Calculated properties

ordered In0.6Al0.4P [I-4m2]; AM05; electron band mass: 0.17 m₀
SrCaTi2O6 [Cmmm], on the lattice of SrCaZr2O6; PBE+U; orientationally averaged effective hole mass (harmonic average): 1.247 m₀
YSc2AlN4 [P1], P1 site ordering, fraction of unlike pairs = 50%; rev-vdW-DF2 (remark: doubtful: it includes the strain energy of another functional's geometry); energy measured from that of the Cm ordering with an unlike-pair fraction of 54%: 13.67 meV per atom
AlCd2 [I4/mmm], constrained to the AlAu2 lattice; PBE; density of states N(E) averaged over approximately E_F ± 0.2 eV: 0.375 states/eV per atom
WSSe [R3m], constrained to the ReSSe lattice; r2SCAN+D3(BJ); calculated band gap E_g: 1.03 eV [lab value: WSSe (R3m): optical gap 1.77 eV (film, 1 layer, 295 K, micro-photoluminescence peak)]
KLiHI [P4mm], (100) biaxial strain, ε = +1.5%; PBE; ΔE vs. the undeformed cell: 1.238 meV per atom; avg. in-plane stress (+ = tension): 0.524 GPa
Si2GeP4 [P21/m]; r²SCAN (remark: doubtful: the gap is so narrow that the bands may be crossed or inverted); calculated band gap E_g: 0.07 eV
Ge9Si [I-4m2]; PBEsol (remark: doubtful: the gap is so narrow that the bands may be inverted); electron band mass: 0.01 m₀